First-principles data

r²SCAN gives Zn7S4Se3 in R3m, no. 160 (R3m ordered phase, 14% dissimilar pairs) a calculated VBM–CBM gap of 1.95 eV.
GGA-PBE predicts that Zn3STe2 in I-4m2, no. 119 has an average volume per atom of 26.2 Å^3/atom.
PET-OMAD-S (machine-learned potential) predicts that Ge3Si3N8 in Imm2, no. 44 (+2.25% axial strain in the [100] direction) has a strain energy Es of 6.936 meV atom⁻¹ and an axial stress under uniaxial loading (tensile positive) of 10.43 GPa.
PW91 gives Pt2CdZn in P4/mmm, no. 123 a formation enthalpy of -0.45 eV per atom.
PET-OMat-S (machine-learned potential) gives TaWSi2C4 in P3m1, no. 156 (-2.4% (0001) biaxial strain, out-of-plane dimension fixed) a strain energy Es of 20.44 meV atom⁻¹ and an average in-plane stress (tensile positive) of -11.67 GPa.
PBE+rVV10L predicts that CdI2-type hafnium diselenide ((0001) plane strained biaxially by +1%) has an average volume per atom of 25.8 Å^3/atom.
GGA-PBEsol predicts that GaAl5N3P3 in Cm, no. 8 ((001) plane strained biaxially by -0.5%) has a calculated min. direct gap of 0.325 eV.
GGA-PBEsol predicts that TiPbCSn in Pmm2, no. 25 has a formation enthalpy of 0.90 eV per atom.
r²SCAN predicts that FeNiO2 in P3m1, no. 156 has a calculated VBM–CBM gap of 0.00 eV.
GFN1-xTB (tight binding) predicts that 2H-WSSe in P63mc has an average volume per atom of 17.8 Å^3/atom.
GGA-PBEsol gives W5GeSi9 in Imm2 a formation enthalpy of -0.39 eV per atom.
LAK predicts that a freestanding sheet of molybdenum ditelluride has an ionisation energy of 4.92 eV.
GGA-PBE predicts that a freestanding sheet of ScSb3SeTe5 (remark: doubtful) has a CBM depth below vacuum of 4.46 eV.
GGA-PBE gives rhombohedral bismuth ferrite (at p = 8 GPa) a magnetic moment per atom of 0.00 Bohr magnetons per atom. Measurements on BiFeO3 (perovskite) find a saturation moment per atom of 0.01 μB (in a saturating field, 5 K, weak ferromagnetism of canted antiferromagnet, epitaxial film, SQUID magnetometry).
GGA-PBEsol gives tetragonal lead titanate an average volume per atom of 12.7 Å^3/atom. In the lab, it shows a volume of 12.68 Å³/atom (298 K, diffraction).
PBE+D3(BJ) gives arsenic in Cmce, no. 64 (at p = 2 GPa) a first-shell As bond distance (max.) of 2.505 Å and a relative volume variation of -4.787 %.
PET-OMat-S (machine-learned potential) predicts that HfTiGe2 in Pmma, no. 51 has an average volume per atom of 17.6 Å^3/atom.
PET-OMAD-S (machine-learned potential) gives WTiO4 in Pnc2 (-2.4% uniaxial strain along [100], other dimensions held) a strain energy Es of 6.767 meV atom⁻¹ and an axial stress under uniaxial loading (tensile positive) of -8.524 GPa.
DFT-LDA predicts that MoSSe in P-6m2, no. 187 (-0.5% axial strain in the [11-20] direction) (remark: doubtful) has an effective mass of electrons of 0.52 m₀.
GGA-PBEsol predicts that VWS4 in P-3m1, no. 164 has a mean density of states in a window of roughly ±0.4 eV centred on EF of 0.366 states/eV per atom, a spin polarization around the Fermi energy of -6.65 % and a maximum site-projected spin moment of 0.292 Bohr magnetons.
MACE-MPA-0 (machine-learned potential) gives TiCoPtRu in Pmmm, no. 47 (remark: without LO-TO splitting) a highest optical phonon frequency at Γ of 226 cm^-1.
SevenNet-0 (machine-learned potential) predicts that titanium orthosilicate in P4122, no. 91 has a maximum zone-centre vibrational frequency of the computational cell of 1138 cm^-1 and an energy difference ΔE with respect to the F-43m ordered configuration of 23.43 meV atom⁻¹.
GGA-PBEsol gives CuMnO2 in P-1, no. 2 ((100) plane strained biaxially by +1.2%) an a-axis length of 2.829 Å, a lattice parameter b of 3.121 Å, a lattice parameter c of 5.939 Å, a mass density of 5.533 g/cc, a nearest-neighbor distance averaged over all atoms of 1.854 Å and a d_min(Cu–first shell) of 1.835 Å. Experimentally, CuMnO2 (triclinic distorted delafossite, C-1 setting, P-1) has a = 5.575, b = 2.88, c = 5.893 Å (2 K, neutron powder diffraction, on the paper's own axes). Experimentally, unstrained CuMnO2 (crednerite, C2/m) has a density of 5.46 g/cm³ (calculated from X-ray cell).
r²SCAN+rVV10 gives MoAg in Pm-3m, no. 221 an average volume per atom of 16.3 Å^3/atom.
GGA-PBEsol predicts that Zn3O4 in Fd-3m, no. 227 ((111) plane strained biaxially by -1.2%) has an a-axis length of 8.372 Å, a mass density of 5.891 g/cc, a nearest-neighbor distance averaged over all atoms of 1.959 Å, a d_min(Zn–first shell) of 1.930 Å, a first-shell Zn bond distance (max.) of 2.027 Å and an εzz (z normal to the (111) plane) of 1.154 %.
PET-OMAD-S+D3(BJ) (machine-learned potential) predicts that Mg3ZnO4 in C2/m, no. 12 ((001) plane strained biaxially by -3.6%) has a strain energy Es of 29.43 meV atom⁻¹ and an average in-plane stress (tensile positive) of -15.14 GPa.
GGA-PBEsol gives LaYSc2O6 in P4/mmm, no. 123 (cell parameters taken from LaYGa2O6) a nearest-neighbor distance averaged over all atoms of 2.070 Å and an average Sc-site bond length (6 nearest neighbors) of 1.914 Å.
PET-OMat-S (machine-learned potential) gives Mn2NiSi in I-4m2, no. 119 a formation enthalpy of -0.34 eV per atom.
GGA-PBE predicts that LaYAlGaO6 in R3 (+3% biaxial strain in the (0001) plane, other dimensions held) has a hole eff. mass (directional harmonic avg.) of 1.098 m₀, a strain energy Es of 25.34 meV atom⁻¹ and an average in-plane stress (tensile positive) of 11.47 GPa.
GGA-PBEsol predicts that Mg3MnZn2O6 in P3m1 (remark: not the ground state) has a mass density of 4.068 g/cc, a nearest-neighbor distance averaged over all atoms of 1.982 Å, an a-axis length of 3.280 Å, a lattice parameter c of 15.53 Å and an average Mn-site bond length (4 nearest neighbors) of 2.015 Å.
GGA-PBE predicts that LiAgIn2Se4 in I-4, no. 82 (remark: doubtful: it includes the strain energy of another functional's geometry) has a formation enthalpy of -0.64 eV per atom.
GFN1-xTB (tight binding) predicts that corundum-type Ti2O3 in R-3c (+1% biaxial strain in the (10-10) plane) has an average volume per atom of 9.6 Å^3/atom. Experimentally, unstrained Ti2O3 (R-3c) has a volume of 10.53 Å³/atom (diffraction).